Crystal  Space group  System  observed  Theory  Remark  Result
Eu2PBr  R-3m  (10-10) surface, 7.3 Å film  -  GGA-PBEsol  -  work function Φ 2.8 eV
YFBr2  -  neutral bromine-site vacancy (VBr) in a sheet, 36-atom cell  -  GGA-PBEsol  -  calculated maximum bandgap in the neighbourhood of the Fermi energy 3.547 eV; calculated HOMO-LUMO gap 0.081 eV
GaAlPSb (010) surface  Cm  4.1 Å film  -  r²SCAN  -  E_vac − E_CBM 3.7 eV
Sc2AlIn3Te8  C2/m  -  -  BLYP  doubtful: it includes the strain energy of another functional's geometry  energy relative to the composition-weighted average of ScIn2Te4 and ScAl2Te4 in their Imma forms -6.865 meV/atom
Ag2Sn  I4/mmm  -  -  GGA-PBEsol  -  volume 19 Å3/atom
O3-nickel dioxide  -  2D slab, 2 layers  -  TASK  -  harmonic mean of the directional hole effective masses 3.492 m_e
Y4Au3Zn  P4/mmm  (110) surface, 7.5 Å film  -  r²SCAN  -  work function Φ 3.4 eV
ScGaO3  P63/mmc  (10-10) surface, 5.7 Å film  -  r2SCAN+rVV10  doubtful: it includes the strain energy of another functional's geometry  surface formation energy 1.1 J/m²
PtPd12Bi3  P4/mmm  neutral antisite platinum on the palladium sublattice (PtPd) (site 2 of 5), 32-atom cell, from the pure elements  -  r²SCAN  -  formation enthalpy 0.3 eV
gallium(II) sulfide  R-3m  nickel substituting for sulfur (NiS), 1 in 14  -  HSE  doubtful: it includes the strain energy of another functional's geometry  substitution energy 3.2 eV
Sc3NiAl3Si2 (10-10) surface  P-62m  11.3 Å film  -  HSE  -  calculated electronic band gap 0.0 eV
Sn4Cd2Te5S  Cmmm  -  -  PET-OMat-S (machine-learned potential)  -  volume 31 Å3/atom
SrCo2Ga3  Cmcm  -  -  optB88-vdW  -  electronic density of states near the Fermi level (within about 0.4 eV) 0.732 states/eV per atom
In3AlAs3Sb  Pmm2  sulfur substituting for antimony (SSb), 1 in 4  -  r²SCAN  -  a 4.303 Å; b lattice parameter 8.571 Å; cell length c 6.140 Å; average bond length at the dopant site (4 nearest neighbors) 2.600 Å; per-atom volume change ΔV/V_0 -1.008 %
HfTi2Si2 (100) surface  P4/mbm  6.9 Å film  -  HSE12s  doubtful: it includes the strain energy of another functional's geometry  surface formation energy 2.6 J/m²
Nb4GeSe8  C2/m  -  -  r2SCAN+SOC  doubtful: it includes the strain energy of another functional's geometry  formation energy from the elements -0.9 eV/atom
D019 Ti3In  -  -  -  r2SCAN+rVV10  -  electronic density of states near the Fermi level (within about 0.4 eV) 1.109 states/eV per atom
Y6CoBr10 (010) surface  P-1  8.0 Å film  -  GAM  -  net magnetic moment μ 0.1 μB/atom
Ba2Sr2Pd  P4/mmm  neutral argon in an interstitial position (Ar_{i}), 30-atom cell  -  HISS  -  electronic density of states near the Fermi level (within about 0.4 eV) 0.702 states/eV per atom
Ag2GeS2Te (100) surface  Imm2  8.3 Å film  -  HISS  -  IP 6.4 eV
CaNi2P4  Fddd  (100) surface, 3.8 Å film  -  r²SCAN  -  work function Φ 4.4 eV
CsZnInCl6 (11-20) surface  P312  12.9 Å film  -  HSEsol  -  calculated electronic band gap 4.9 eV
K2Cd2STeSe  Cm  -  -  GGA-PBEsol  doubtful  mean clamped-ion dielectric constant 5.723; zero-frequency electronic refractive index (directional average) 2.392
HfSiC2  Pmc21  (010) surface, 6.2 Å film  -  evGW0@r2SCAN  -  calculated electronic band gap 1.7 eV
CaPd2Sb  Pnma  -  -  GGA-PBEsol  -  Debye temperature from elastic constants 237.3 K
MAX-phase Mo2GaC  -  bismuth substituting for molybdenum (BiMo), 1 in 16  -  HSE12  -  electronic density of states near the Fermi level (within about 0.4 eV) 0.395 states/eV per atom
LaPdGaAl2  Imm2  -  -  optB88-vdW  -  electronic density of states near the Fermi level (within about 0.2 eV) 0.462 states/eV per atom
Rh3Ga2Al2 (0001) surface  R-3m  6.7 Å film  -  GGA-PBEsol  -  work function Φ 4.6 eV
GeSi4  I41/amd  (001) surface, 13.7 Å film, hydrogen-capped  -  PET-OMAD-S (machine-learned potential)  -  excess energy per unit surface area vs. the bulk and free H2 molecules 0.388 J/m²
zinc blende magnesium telluride  -  hafnium substituting for magnesium (HfMg), 1 in 16  undoped MgTe (F-43m): band gap = 3.67 eV (2 K)  TASK  -  calculated maximum bandgap in the neighbourhood of the Fermi energy 2.817 eV; calculated HOMO-LUMO gap 1.230 eV
Ba3Tb2O5Cl2  I4/mmm  bromine substituting for chlorine (BrCl), 1 in 4  -  GGA-PBEsol  -  net magnetic moment of the simulation cell (spin only) 24 Bohr magnetons; maximum site-projected spin moment 5.770 Bohr magnetons
Au2Sb  P63/mmc  -  -  r²SCAN  -  electronic density of states near the Fermi level (within about 0.2 eV) 0.315 states/eV per atom